B2 cobalt aluminide (No. 221)
functional: HSE06+D3
Co spin moment: 1.15 μ_B

cubic potassium cobalt fluoride
functional: vdW-DF2
Co spin moment: 2.51 μ_B
experiment: ordered moment 3.33 μB (powder, for Co, neutron diffraction)